Computed values

We ran DFT (PBEsol) on ordered Zr0.5Ti0.5TaSi2 (Pmmm, orthorhombic) (at 1.5 GPa) and found that its maximum first-shell bond length around tantalum is 3.013 Å and its ΔV/V0 is -0.944 %. When Mo3Sb7 (Im-3m, cubic) (+0.5% uniaxial strain along [111]) is calculated with DFT (PBEsol), the V/N is 22 Å3/atom. We ran PET-MAD-S 1.6 (machine-learned potential) on MgCdHgS3 (P3m1) and found that its Voigt–Reuss–Hill shear modulus is 15.58 GPa, its E_VRH is 42.87 GPa, its second-order elastic constant C11 is 83.47 GPa, its second-order elastic constant C12 is 47.63 GPa, its second-order elastic constant C13 is 41.18 GPa and its second-order elastic constant C33 is 89.30 GPa. In the lab, SnZnO3 (R-3) shows a band gap of 3.7 eV (powder, optical absorption). We ran r2SCANh on SnZnO3 (Pnma, orthorhombic) and found that its computed bandgap is 2.5 eV. We ran PET-OMAD-S (machine-learned potential) on B20 PtAl (P213) and found that its V/N is 14 Å3/atom. Experiment gives unstrained Rh2O3 (Rh2O3-I, corundum, R-3c) an optical gap of 1.22 eV (indirect, weak transition near 830 nm, reflectance). We ran HSE06@PBE on corundum-type Rh2O3 (+1.6% biaxial strain in the (0001) plane, other dimensions held) and found that its computed bandgap is 1.8 eV. When TiW4 (Fmmm) (+1.6% biaxial strain in the (001) plane, other dimensions held) is calculated with DFT (PBEsol), the density of states within about 0.2 eV of the Fermi energy is 0.700 states/eV per atom, the E_strain is 14.97 meV/atom and the mean biaxial stress (tension positive) is 9.480 GPa. When bcc Pb is calculated with r2SCAN+D3(BJ) (remark: doubtful: the cell is unstable against strain in DFT), the second-order elastic constant C11 is 32.25 GPa, the second-order elastic constant C12 is 55.35 GPa and the second-order elastic constant C44 is 19.55 GPa. We ran DFT (PBEsol) on V3S4 (C2/m, monoclinic) (spins ferromagnetic) and found that its density of states within about 0.4 eV of the Fermi energy is 0.588 states/eV per atom, its degree of spin polarisation around EF is 17.16 % and its maximum local spin moment is 1.643 μB. When ordered Cd0.75Zn0.25Se (P3m1, trigonal) (+4.5% uniaxial strain along [11-20], other dimensions held) is calculated with DFT (PBEsol), the hole conductivity effective mass (directional harmonic mean) is 0.153 m_0 and the axial stress under uniaxial loading (tensile positive) is 3.160 GPa. When RuNi (P4/mmm, tetragonal) (on the lattice of NiFe) is calculated with DFT (PBEsol), the lowest zone-center optical phonon frequency (negative if imaginary) is 229.7 cm⁻¹. We ran DFT-LDA on PtIr3Cu6 (P-6m2, hexagonal) (at 2 GPa) and found that its density of states within about 0.2 eV of the Fermi energy is 0.880 states/eV per atom. When MoHfN (I-4m2, tetragonal) is calculated with PET-OMAD-S (machine-learned potential), the second-order elastic constant C44 is 94.08 GPa, the Poisson's ratio (Voigt–Reuss–Hill average) is 0.304, the polycrystalline longitudinal elastic wave velocity vl is 5.347 km/s, the transverse sound velocity vt of the polycrystalline aggregate is 2.837 km/s and the θD from elastic constants is 399.8 K. We ran DFT (PBE) on SnCu2S3 (Cc, monoclinic) and found that its minimum first-shell distance around Sn is 2.439 Å and its maximum first-shell bond length around tin is 2.549 Å. When Ge4S2SeTe (Pmm2) is calculated with rev-vdW-DF2 (remark: doubtful), the electron effective mass m* is 0.15 m_0. We ran PBE+D3 on Si2GeC (Cm, monoclinic) (at 16 GPa) and found that its density of states within about 0.2 eV of the Fermi energy is 0.175 states/eV per atom. When Zr3PtS8 (R-3m) is calculated with DFT (PBE), the θD from elastic constants is 263.2 K. We ran DFT (PBEsol) on a two-dimensional crystal of ordered Hf0.5Zr0.5SeTe0.75S0.25 (+1% uniaxial strain along a shortest lattice vector) and found that its a-axis lattice constant is 7.586 Å, its lattice constant b is 13.00 Å, its mean nearest-neighbour distance is 2.663 Å, its out-of-plane distance between the outermost atoms is 3.425 Å, its minimum first-shell distance around Hf is 2.514 Å and its maximum first-shell bond length around hafnium is 2.900 Å. We ran DFT-LDA on GaAl3As4 (P-4m2) (remark: without LO-TO splitting) and found that its highest optical phonon frequency at Γ is 395 cm⁻¹. We ran DFT (PBE) on PbSiGe2 (P3m1, trigonal) (+0.75% biaxial strain in the (0001) plane) (remark: doubtful) and found that its average Fermi velocity is 3.892 10⁵ m/s. When Sc2Ge3Te6 (R3m) (+1% biaxial strain in the (0001) plane) is calculated with rVV10, the density of states within about 0.4 eV of the Fermi energy is 0.264 states/eV per atom. We ran PET-OMAD-S (machine-learned potential) on AlInSc4N6 (Cm, monoclinic) and found that its ΔHf is -1.5 eV per atom. We ran DFT (PBEsol) on AuAsF4 (Cmmm, orthorhombic) (at 8 GPa) and found that its density is 6.934 g cm⁻³, its mean nearest-neighbour distance is 1.948 Å and its Au-site bond length averaged over the 6 nearest neighbours is 2.390 Å. We ran DFT (PBE) on spinel CdIn2O4 (Fd-3m) (+2.4% biaxial strain in the (001) plane, other dimensions held) and found that its E_strain is 12.68 meV/atom and its mean biaxial stress (tension positive) is 5.827 GPa.